HSE06 run on triclinic CsMgBeBr5 (P1), fixed CsMgBeCl5 cell finished: average distance from each atom to its closest neighbor = 2.409 Å, d_avg (Br site to first-shell neighbours) = 2.224 Å
MACE-MPA-0 (machine-learned potential) run on trigonal LiSrZnF6 (P312) finished: average volume per atom = 14.2 A^3/atom
HSE06 run on NaCl-type calcium monotelluride finished: theoretical band gap = 2.34 eV [experimental value: optical gap 4.1 eV]
HSE06 run on orthorhombic In2Al2NSb3 (Amm2) finished: average volume per atom = 27.9 A^3/atom
HSE06 run on rhombohedral Nb2W5 (R-3m), (0001) in-plane biaxial strain of +0.5% finished: theoretical band gap = 0.00 eV
rVV10 run on rhombohedral titanium(I) fluoride (TiF) (R-3m) (remark: without LO-TO splitting) finished: highest optical phonon frequency at Γ = 510 cm^-1
rVV10 run on trigonal Mo4S3Se2Te3 (P3m1) finished: enthalpy of formation = -0.52 eV atom⁻¹
HSE06 run on tetragonal B2NAs (P-4m2), at a pressure of 7.5 GPa finished: theoretical band gap = 0.85 eV
PET-OMAD-S+D3(BJ) (machine-learned potential) run on rhombohedral B4PAsSb2 (R3m) finished: lowest zone-centre optic mode frequency (negative when imaginary) = 74.86 cm^-1
HSE06 run on orthorhombic Mg2HfTiAg8 (Immm) finished: average volume per atom = 17.8 A^3/atom
LDA run on monoclinic Pb2Sn2HgSe5 (Cm) finished: harmonic mean of the directional hole effective masses = 0.193 m_0
r2SCAN run on CaCu2P2 (I4/mmm) finished: density of states N(E) averaged over approximately E_F ± 0.2 eV = 0.273 states/eV per atom